Calculated properties

HSE06 hybrid DFT predicts that In incorporated on the Si sublattice in magnesium orthosilicate (Mg₂SiO₄) [Fddd] (sublattice concentration 1/4) has a calculated largest gap near EF of 4.312 eV, a calculated E_gap (HOMO-LUMO) of 0.388 eV, a net μ_spin per cell of 1 Bohr magnetons and a largest local spin magnetic moment μ_spin of 0.212 Bohr magnetons. As measured, undoped Mg2SiO4 (Pnma) has an optical gap of 8.4 eV (optical absorption and reflectivity).

r2SCAN+D4 predicts that a neutral S vacancy in barium zinc oxysulfide (BaZnOS) [Pca2₁] (32-atom simulation cell) has a calculated largest gap near EF of 1.689 eV and a calculated E_gap (HOMO-LUMO) of 1.689 eV. As measured, undoped BaZnOS (orthorhombic) has a band gap of 3.9 eV.

B1WC gives a neutral Zn interstitial in ordered Hg₀.₄Zn₀.₆S₀.₈Se₀.₂ [I-4m2] (30-atom simulation cell) a calculated largest gap near EF of 1.024 eV and a calculated E_gap (HOMO-LUMO) of 1.024 eV.

evGW0@r2SCAN gives a neutral Al antisite on the In site (next to 4 P) in ordered In₀.₇₅Al₀.₂₅P₀.₇₅Sb₀.₂₅ [Pm] (32-atom simulation cell) a calculated largest gap near EF of 0.513 eV and a calculated E_gap (HOMO-LUMO) of 0.513 eV.

HSE06 hybrid DFT predicts that Cr incorporated on the Ti sublattice in geikielite (magnesium titanate) (sublattice concentration 1/8) has a calculated largest gap near EF of 2.828 eV, a calculated E_gap (HOMO-LUMO) of 2.828 eV, a net μ_spin per cell of 2 Bohr magnetons and a largest local spin magnetic moment μ_spin of 1.747 Bohr magnetons. When undoped MgTiO3 (R-3) is measured, the band gap is 3.7 eV (298 K).

M05 gives Rb2MnBr4 [I4/mmm] a calculated largest gap near EF of 5.670 eV, a calculated E_gap (HOMO-LUMO) of 5.670 eV and a largest local spin magnetic moment μ_spin of 4.551 Bohr magnetons.

HSE06 hybrid DFT gives Pb₇Bi₄Se₁₃ [P-1] a calculated largest gap near EF of 1.027 eV and a calculated E_gap (HOMO-LUMO) of 1.027 eV. Experiment gives Pb7Bi4Se13 (monoclinic, C2/m) a band gap of 0.29 eV.

HSE06 hybrid DFT predicts that Al3NP2 [P3m1] has a calculated largest gap near EF of 0.961 eV and a calculated E_gap (HOMO-LUMO) of 0.961 eV.

HSE06 hybrid DFT gives C substituting for O (site 3 of 4) in NbVO5 [Pnma] (1 in 20) a calculated largest gap near EF of 2.143 eV, a calculated E_gap (HOMO-LUMO) of 2.143 eV, a net μ_spin per cell of 2 Bohr magnetons and a largest local spin magnetic moment μ_spin of 0.886 Bohr magnetons.

GW (G₀W₀@r2SCAN) predicts that Zn incorporated on the Cd sublattice in BeCd₂O₃ [Cmc2₁] (sublattice concentration 1/16) has a calculated largest gap near EF of 2.009 eV and a calculated E_gap (HOMO-LUMO) of 2.009 eV.

HSE06 hybrid DFT gives a 2D form of InSiS₃ a calculated largest gap near EF of 2.419 eV and a calculated E_gap (HOMO-LUMO) of 2.419 eV.

DFT (PBEsol) gives NaP₂SbS₆ [P2₁] a calculated largest gap near EF of 2.004 eV and a calculated E_gap (HOMO-LUMO) of 2.004 eV.

HSE06 hybrid DFT gives Si incorporated on the As sublattice in AlB₃P₃As [Pm] (sublattice concentration 1/8) a calculated largest gap near EF of 0.708 eV and a calculated E_gap (HOMO-LUMO) of 0.000 eV.

HSE06 hybrid DFT predicts that As incorporated on the S sublattice (next to 1 Hg and 3 Zn) in Cd₂HgZn₃S₆ [P3m1] (sublattice concentration 1/18) (remark: doubtful: the k-mesh, or the interpolation on it, may be too coarse) has a calculated largest gap near EF of 1.736 eV.

HSE06 hybrid DFT gives CaFeGaO₄ [Cmcm] a calculated largest gap near EF of 4.129 eV, a calculated E_gap (HOMO-LUMO) of 4.129 eV and a largest local spin magnetic moment μ_spin of 3.963 Bohr magnetons.

optB86b-vdW gives a neutral Te interstitial in MgZn₆Te₇ [R3m] (42-atom simulation cell) a calculated largest gap near EF of 1.195 eV and a calculated E_gap (HOMO-LUMO) of 1.195 eV.

SCAN+rVV10 predicts that a neutral Ge antisite on the Te site (site 8 of 8) in Ge₂Bi₃SbTe₈ [P1] (28-atom simulation cell) has a calculated largest gap near EF of 0.383 eV and a calculated E_gap (HOMO-LUMO) of 0.000 eV.

DD-r2SCANH gives Sb incorporated on the Pb sublattice (site 3 of 3) in ordered PbHf₀.₇₅Ti₀.₂₅O₃ [Pm] (sublattice concentration 1/8) a calculated largest gap near EF of 2.383 eV, a calculated E_gap (HOMO-LUMO) of 2.075 eV, a net μ_spin per cell of 1 Bohr magnetons and a largest local spin magnetic moment μ_spin of 0.753 Bohr magnetons.

r2SCAN meta-GGA predicts that Ge incorporated on the Si sublattice in copper zinc silicon sulfide (Cu₂ZnSiS₄) [Pmn2₁] (sublattice concentration 1/4) has a calculated largest gap near EF of 1.438 eV and a calculated E_gap (HOMO-LUMO) of 1.438 eV. Experimentally, undoped Cu2ZnSiS4 (orthorhombic wurtz-stannite, Pmn21) has an optical gap of 3.25 eV (optical band edge).

PBE0-1/3 gives a neutral O vacancy (next to 4 Mg) in Mg3Sn2ZnO6 [Pm] (24-atom cell) a calculated largest gap near EF of 2.574 eV and a calculated E_gap (HOMO-LUMO) of 2.574 eV.

N12 predicts that P incorporated on the Se sublattice (site 2 of 4) in ordered In₀.₂₅Ga₀.₇₅Se [Pmm2] (sublattice concentration 1/16) (remark: doubtful: the moment doesn't fit the electron count, so bands are partly filled on this k-mesh) has a calculated largest gap near EF of 0.417 eV and a calculated E_gap (HOMO-LUMO) of 0.000 eV.

HSE06 hybrid DFT predicts that Na incorporated on the Li sublattice in layered lithium niobite (doped with 25% sodium) has a calculated largest gap near EF of 2.656 eV and a calculated E_gap (HOMO-LUMO) of 2.362 eV.

HSE06 hybrid DFT gives In₇FeP₈ [Fmm2] (closely spaced impurity pair) a calculated largest gap near EF of 0.827 eV and a calculated E_gap (HOMO-LUMO) of 0.827 eV.

HSE06 hybrid DFT gives As substituting for Te in Cd3ZnSe2Te2 [Amm2] (1 in 8) a calculated largest gap near EF of 1.122 eV and a calculated E_gap (HOMO-LUMO) of 0.000 eV.